DFT results

According to r²SCAN+rVV10, InSeBr [P21/m] has an energy of formation of -0.82 eV per atom.

According to r2SCAN meta-GGA, the zinc tin tantalum oxide ZnSnTa2O8 [P2] has a net moment of 0.00 μB per atom.

According to r²SCAN+D4, averaged at 300 K, Ge2I4Te3 [P-3m1] has a mean hole mass of 0.88 mₑ.

According to HSE06 hybrid DFT, BaNb2WSe6 [P-62m] has a computed band gap of 1.55 eV.

At the r2SCAN meta-GGA level, Pd2AgH2 [P63/mmc] shows a density of 9.79 g/cm³, an energy above competing phases of 30 meV/atom, a cohesive energy of 3.21 eV/atom and a states at Fermi level of 0.25 per eV per atom.

At the r²SCAN+D4 level, Br4OU [I4/m] shows a volume of 31.2 Å³ per atom.

According to r2SCAN meta-GGA, ThSiS [Imm2] has an energy of formation of -1.51 eV per atom.

At the DFT (PBEsol) level, Ti5MoCuGe [Pmm2] shows a volume of 15.0 Å³ per atom.

At the r2SCAN meta-GGA level, intermetallic TcPt8 [I4/mmm] shows a largest atomic moment of 1.54 μB, a magnetisation of 0.24 T, a size of the spin polarisation at Fermi level of 22 % and a lead of parallel spins over the best other order of 46 meV per magnetic atom.

At the r2SCAN meta-GGA level, AsSi3Th4 [Pm-3m] shows a computed band gap of 0.00 eV.

According to r2SCAN meta-GGA, the zirconium beryllium hydride ZrBe2H [P-6m2] has an energy of formation of -0.32 eV per atom.

At the r2SCAN meta-GGA level, intermetallic CaGa [Cmcm] shows a net moment of 0.00 μB per atom.

According to r²SCAN+D4, BrCd2Cl4Li [R3m] has a density of 3.76 g/cm³ and an energy above competing phases of 35 meV/atom.

At the DFT (PBEsol) level, the yttrium boride YB6 [Pm-3m] shows an energy of formation of -0.40 eV per atom.

At the r2SCAN meta-GGA level, the lanthanum copper oxide LaCuO3 [Pm-3m] shows a computed band gap of 0.14 eV.

According to r2SCAN meta-GGA, Ba5O6 [I4mm] (remark: without LO-TO splitting) has a top optical phonon of 913 cm⁻¹.

According to r2SCAN meta-GGA, the lithium thallium germanide LiTlGe [F-43m] has a width of the hyperbolic range of photon energy of 0.00 eV, a chroma C* of 3, a lightness L* of 73, a redness a* of 1, a yellowness b* of -3 and a least plasma energy over polarisations of 2.83 eV.

At the r²SCAN+D3 level, H2NNa [C2] shows a volume of 9.7 Å³ per atom. In experiments on H2NNa (Fddd), the volume is 11.79 Å³/atom (diffraction).

At the r²SCAN+rVV10 level, intermetallic SrMgSn [Pnma] shows an energy of formation of -0.69 eV per atom.

According to r²SCAN+rVV10, B2MoO6 [Cm] has an energy of formation of -2.30 eV per atom.

According to rev-vdW-DF2, RbCuO [I4/mmm] has a volume of 21.8 Å³ per atom. Experiment gives RbCuO (I4/mmm) a volume of 22.04 Å³/atom (diffraction).

At the DFT (PBEsol) level, Ba2Cu2I [P-6m2] shows a phonon-limited resistivity at 300 K along the best direction of 38.09 μΩ cm, a ratio of the highest to the lowest resistivity by direction of 25.84 and a resistivity at 300 K of a square wire 8 nm wide of 52.1 μΩ cm.

At the a learned potential, harmonic, on a structure that the potential relaxed and DFT didn't level, GeSb2O5 [P21/c] shows a lowest optical phonon at Γ (negative if imaginary) by a learned potential of 27 cm⁻¹, a highest phonon at Γ without the LO shift by a learned potential of 873 cm⁻¹, a lowest phonon among the waves that double the cell (negative if imaginary) by a learned potential of 19 cm⁻¹, a most imaginary phonon (negative, or 0 if there is none) by a learned potential of 0 cm⁻¹, a top of the phonon spectrum by a learned potential of 876 cm⁻¹ and a mean phonon frequency by a learned potential of 367 cm⁻¹.

At the r2SCAN meta-GGA level, YbYSn4 [Amm2] shows a volume of 26.3 Å³ per atom.

According to HSE06 hybrid DFT, NiSe2 [P-3m1] has a computed band gap of 0.00 eV.

At the r²SCAN+rVV10 level, BaPb4Se5 [I4/m] shows a net moment of 0.00 μB per atom.

According to r2SCAN meta-GGA, ScNb2AlC2 [P63/mmc] has a density of 5.58 g/cm³, a cohesive energy of 6.63 eV/atom and a states at Fermi level of 0.26 per eV per atom.

At the r2SCAN meta-GGA level, the sodium bismuth chromium oxide NaBiCr2O8 [I-4m2] shows an electronic permittivity of 4.44, a lowest optical vibration at Γ of 36 cm⁻¹, a highest vibration at Γ, with the longitudinal shift of 1002 cm⁻¹ and a mean frequency of the polar vibrations of 70 cm⁻¹.

According to phonons alone in PBEsol, at 300 K, LaInBi2 [Cmcm] has a mean free path of electrons at 300 K of 8.9 nm.

At the r²SCAN+rVV10 level, the bismuth gallium selenide BiGaSe3 [C2/m] shows a net moment of 0.00 μB per atom.

At the DFT (PBE) level, ZrCu4Sn [F-43m] shows a volume of 15.3 Å³ per atom.

At the DFT (PBEsol) level, the lithium indium sulfide LiInS2 [Cmmm] shows a binding energy of the lowest exciton with the ions' screening of 0.0630 eV, a radius of the lowest exciton with the ions' screening of 15.7 Å, a share by which the ions weaken the lowest exciton's binding of 43 %, a phonon energy under which nine tenths of the ions' screening lies of 54 meV and a ratio of the direct exciton's binding energy to the energy of the highest polar phonons of 1.18.